| Crystal | Symmetry | System | measured | Theory | Remark | net magnetization [μ_B/atom] |
|---|---|---|---|---|---|---|
| Ti3Co2Al | P4/mmm, #123 | (110) surface, 8.0 Å film | - | r²SCAN | doubtful | 0.09 |
| MnCo2PdNi4 | P-4m2, #115 | - | - | r²SCAN-L | - | 1.19 |
| Fe2Pd6Cu | Fmmm, #69 | - | - | PBEsol | - | 0.92 |
| FeCo2Ni2 | R-3m, #166 | - | - | r²SCAN | - | 1.55 |
| potassium chromium disulfide | P-3m1, #164 | (11-20) surface, 7.2 Å film | - | TPSS | - | 0.75 |
| MoCo3Ni4 | I4/mmm, #139 | - | - | PBEsol | - | 0.59 |
| BaCoO2 | P3121, #152 | (10-10) surface, 16.4 Å film | - | GAM | - | 0.75 |
| MnNi4Ge6 | I-42m, #121 | - | - | WC | - | 0.37 |
| quaternary Heusler MnRhCoSn | F-43m, #216 | (110) surface, 6.4 Å film | - | PBEsol | - | 1.11 |
| TbAgTe2 | P-421m, #113 | (100) surface, 3.5 Å film | - | LDA | not the ground state | 1.50 |
| CaMgV4O10 | Amm2 | - | - | r²SCAN | - | 0.25 |
| Pd3Ni7 | C2/m, #12 | (110) surface, 10.4 Å film | - | PBEsol | - | 0.60 |
| U2BiN2 | I4/mmm | (101) surface, 11.0 Å film | - | r²SCAN | - | 0.65 |
| IrCo | I41/amd | - | - | PBEsol+SOC | - | 0.40 |
| TiAg2Al | P4/mmm, #123 | (110) surface, 8.4 Å film | - | r²SCAN | - | 0.39 |
| MgPrGa | P-62m | - | - | r²SCAN | - | 0.73 |
| D03 Fe3Co | - | - | Fe0.75Co0.25 (alloy, Im-3m): saturation moment per atom = 2.45 μB (magnetization) | GAM | - | 2.45 |
| Co2AgAl | P3m1, #156 | (11-20) surface, 5.4 Å film | - | HSE06 | - | 0.94 |
| ZrFe6Ge6 | P6/mmm, #191 | - | - | r²SCAN | not the ground state | 1.12 |
| IrCoAl2 | - | (110) thin film, about 10 Å thick | - | LDA | - | 0.00 |
| Mn2Fe4CoNi2Pd3 | Pmm2, #25 | - | - | r²SCAN | doubtful: it relaxed to a cell whose proportions differ from the given one's by over 8% | 2.06 |
| Co3Cu | P4/mmm, #123 | (110) surface, 7.0 Å film | - | PBEsol | - | 1.28 |
| CoAg2Ni6Cu6 | Fmm2, #42 | - | - | PBEsol | - | 0.30 |
| Fe2Cu4AlIn7 | C2, #5 | - | - | PBEsol | - | 0.17 |